Simulation summary

We ran MACE-MPA-0 (machine-learned potential) on sudburyite (palladium antimonide) in P63/mmc, hexagonal and found that its volume is 21.1 Å³/atom. Measurements on PdSb (P63/mmc) find a volume of 20.10 Å³/atom (diffraction).

When the (100) surface of Cu2NI in I-4m2 (7.1 Å film) is calculated with DFT (LDA), the density of states within about 0.2 eV of the Fermi level is 0.489 states/eV per atom.

When the neutral Pt self-interstitial in BaPtSi3 (barium platinum silicide) in I4mm, tetragonal (25-atom cell, from the pure elements) is calculated with DFT-PBE (remark: doubtful: it includes the strain energy of another functional's geometry), the formation energy is 1.25 eV.

When Fe3NiAs2 (iron nickel arsenide) in Pmn21, orthorhombic is calculated with MACE-MPA-0 (machine-learned potential), the volume is 12.7 Å³/atom.

When the intermetallic Pt2NiCuAl5 (11-20) surface in P3m1, trigonal (4.0 Å film) is calculated with DFT-PBEsol, the work function is 4.53 eV.

We ran DFT-PBE on the ordered W0.5Mo0.5 (010) surface in Cmme, orthorhombic (8.9 Å film) (remark: doubtful: it includes the strain energy of another functional's geometry) and found that its surface energy is 2.99 J/m2.

When a sheet of PbCdTe2 in R3m (3 layers) is calculated with PBE+D3 (remark: doubtful), the ionization energy is 5.41 eV.

We ran DFT-PBEsol on a (100)-oriented surface of low cristobalite (silica) (7.5 Å film) and found that its ionization energy is 8.02 eV. In experiments on SiO2 (amorphous), the ionisation energy is 9.4 eV.

When a substitutional Nb impurity at the Hf site (next to 6 S) in ordered HfS1.5Se0.5 in P3m1, trigonal (under -1.5% of biaxial strain in the (0001) plane, 1 in 8) is calculated with PBE+D3(BJ), the lattice constant a is 3.578 Å, the lattice constant c is 11.67 Å, the mean distance from the doped site to its 6 nearest neighbours is 2.496 Å and the change in volume per atom is -0.576 %.

We ran DFT-PBEsol on a 2D sheet of GaNiS2Br2 and found that its density of states within about 0.4 eV of the Fermi level is 0.405 states/eV per atom, its spin polarisation near the Fermi level is 4.80 % and its largest spin moment on one atom is 0.051 μB.

We ran DFT-PBE on a substitutional P impurity at the Si site (site 1 of 4) in CSi4 in C2/m, monoclinic (12.5% P) and found that its lattice constant a is 7.112 Å, its lattice constant b is 2.542 Å, its lattice constant c is 16.07 Å, its mean distance from the doped site to its nearest neighbour is 1.825 Å and its change in volume per atom is 1.190 %.

We ran DFT-PBE on the (11-20) surface of Co2PtNi2 in R3m (3.9 Å film) (remark: doubtful: it includes the strain energy of another functional's geometry) and found that its surface energy is 2.46 J/m2.

When the Ga3PAsSb (11-20) surface in P3m1, trigonal (6.1 Å film) is calculated with DFT-PBE, the calculated smallest direct gap is 0.365 eV.

We ran DFT-PBE on intermetallic MgAu2Al in P63/mmc, hexagonal and found that its formation energy is -0.52 eV/atom.

We ran HSE06@PBE on BiSb3Se4Te2 in Pm, monoclinic and found that its calculated smallest direct gap is 0.608 eV.

When the ordered NiGe0.5Si0.5 (010) surface in Pmc21, orthorhombic (5.6 Å film) is calculated with DFT-PBE, the density of states within about 0.2 eV of the Fermi level is 0.651 states/eV per atom.

When the ordered Zr0.5Ti0.5Si (100) surface in Pmn21, orthorhombic (9.2 Å film) is calculated with DFT (LDA), the density of states within about 0.2 eV of the Fermi level is 0.542 states/eV per atom.

When a (100) film of CoNiCu (about 12 Å thick ({0001} on the underlying hexagonal axes)) is calculated with RPBE, the work function is 5.07 eV.

We ran PET-MAD-S 1.6 (machine-learned potential) on a substitutional Ta impurity at the Nb site in rock-salt niobium monocarbide (1 in 16) and found that its substitution energy is -0.21 eV.

We ran DFT-PBE on silicon carbide in P3m1, trigonal and found that its lattice constant a is 3.100 Å and its lattice constant c is 12.68 Å.

We ran DFT-PBEsol on a substitutional S impurity at the P site in B3N2P in P3m1, trigonal (1 in 4) and found that its density of states within about 0.4 eV of the Fermi level is 0.088 states/eV per atom.

When TiTaNb2C2 in P3m1 is calculated with DFT-PBEsol, the density of states within about 0.4 eV of the Fermi level is 0.593 states/eV per atom.

We ran DFT-PBEsol on the intermetallic Cu3Al2 (001) surface in C2/m, monoclinic (12.7 Å film) and found that its work function is 4.29 eV.

We ran DFT-PBEsol on a substitutional Ga impurity at the Si site in MoSiC2 in P63mc, hexagonal (1 in 8) (remark: doubtful: it includes the strain energy of another functional's geometry) and found that its substitution energy is 1.23 eV.

When the (110) surface of Cs3K2Cl5 in P4/mmm (5.7 Å film) is calculated with DFT-PBE, the electron affinity is 1.23 eV.

When Sr2CaF6 (strontium calcium fluoride) in P-3m1, trigonal is calculated with DFT (LDA), the lattice constant a is 3.933 Å, the lattice constant c is 9.601 Å, the density is 4.252 g/cm³, the mean distance to the nearest neighbour is 2.365 Å and the shortest distance between two atoms is 2.278 Å.

We ran DFT-PBE on the zinc-blende ZnTe (110) surface (13.1 Å film) and found that its surface energy is 0.25 J/m2. When the (110) surface of ZnTe (F-43m) is measured, the surface energy is 0.56 J/m² ((110) face, fracture energy, fracture experiments).

When the neutral Sc vacancy (site 2 of 2) in ordered ScIn0.5Ga0.5O3 in R3, rhombohedral (40-atom cell) is calculated with DFT (r2SCAN), the net spin moment of the cell is 3 μB and the largest spin moment on one atom is 0.613 μB.

We ran PW91 on CuAl5 in P2/m and found that its density of states within about 0.2 eV of the Fermi level is 0.387 states/eV per atom.

We ran revPBE+D3(BJ) on rock-salt lithium bromide in Fm-3m, cubic and found that its volume is 19.1 Å³/atom. In experiments on it, the volume is 20.81 Å³/atom (diffraction).

When the ordered Sc0.5In0.5N (11-20) surface in R-3m, rhombohedral (11.5 Å film) is calculated with r2SCAN+D3(BJ), the ionization energy is 4.19 eV.

We ran DFT-PBEsol on Y3Lu2AlO9 (yttrium lutetium aluminum oxide) in P31m, trigonal and found that its hole mass (harmonic mean over directions) is 1.058 m_e.